Formula & Space group & System & measured & Functional & V/N [Å³/atom] \\
\hline
vacancy-ordered double perovskite cesium hexabromoplatinate & - & - & - & r2SCAN meta-GGA & 35.0 \\
Ti2TaAl3 & Pmmm & - & - & DFT (PBE) & 16.5 \\
Sr3ZrRuO7 & I4mm & - & - & SevenNet-0 (machine-learned potential) & 14.6 \\
Hf2Pb3C3Sn2 & R3m & at 6 GPa & - & DFT (PBE) & 20.9 \\
TiSn2S5Se & P3m1 & - & - & PBE+D3(BJ) & 21.5 \\
MgHgZnTe3 & P3m1 & - & - & PET-OMAD-S (machine-learned potential) & 31.9 \\
SrPbZr2O6 & Pmm2 & +1% uniaxial strain along [010] & - & SevenNet-l3i5 (machine-learned potential) & 15.1 \\
L12 LuGa3 & - & - & volume = 18.11 Å³/atom (diffraction) & rev-vdW-DF2 & 18.3 \\